DFT results

As measured, PbSnO3 (Fd-3m) at ambient pressure has a band gap of 2.8 eV (powder, UV-vis diffuse reflectance). Calculations on PbSnO3 (Pm-3m, no. 221) (at a pressure of 5 GPa) with DFT (r2SCAN) yield a calculated bandgap energy of 2.64 eV.

Calculations on Sb2STe2 (R3m, no. 160) (biaxially strained by +2.25% in the (0001) plane) with PBE+D3 yield a calculated minimum direct band gap of 0.289 eV.

With DFT (PBE), we obtain for ordered InP0.5Sb0.5 (Cm, no. 8) an electronic DOS in a window of about ±0.2 eV centered on the Fermi energy of 0.412 states/eV per atom.

Calculations on Ba4TeSe3 (Pm-3m) with DFT (PBE) yield an atomic volume of 38.8 Å3/atom.

Calculations on PtPdGe2 (Pmc21, no. 26) (+1% [001] uniaxial strain) with DFT (PBEsol) yield an atomic volume of 16.0 Å3/atom.

Calculations on Pb2CuTeO6 (I4/m, no. 87) with DFT (PBEsol) (remark: doubtful: the cell is unstable against strain in DFT) yield an elastic modulus C11 of 235.3 GPa, an elastic modulus C12 of 106.1 GPa, an elastic modulus C13 of 96.44 GPa, an elastic modulus C33 of 125.8 GPa and an elastic modulus C44 of -24.62 GPa.

Calculations on PtTe2 (P-3m1) with PBE+D3(BJ) (remark: doubtful) yield an average vF of 5.584 10⁵ m/s.

Calculations on InS (P63/mmc, no. 194) (NiAs-type starting geometry) with PET-OMat-S (machine-learned potential) (remark: doubtful: it includes the strain energy of another functional's geometry) yield an E − E(P63/mmc) of 193.4 meV per atom.

Calculations on K2LiCrF6 (Fm-3m) with PBE+U yield a ΔEf of -3.16 eV atom⁻¹.

With DFT (PBEsol), we obtain for rock-salt MnO (Fm-3m) (remark: not the ground state; doubtful) an electronic DOS in a window of about ±0.2 eV centered on the Fermi energy of 0.527 states/eV per atom.

With DFT (r2SCAN), we obtain for LuSnPBr (R3m, no. 160) (+0.75% [0001] uniaxial strain) an electronic DOS in a window of about ±0.2 eV centered on the Fermi energy of 0.519 states/eV per atom and an average vF of 2.583 10⁵ m/s.

Calculations on Ag5CoSn2 (Pmm2, no. 25) with DFT (LDA) yield a D_calc of 10.48 g cm⁻³, a mean nearest-neighbour (NN) spacing of 2.728 Å, an a of 4.557 Å, a unit cell dimension b of 5.603 Å, a unit cell dimension c of 5.189 Å and a mean Co-site bond distance (CN = 12) of 2.847 Å.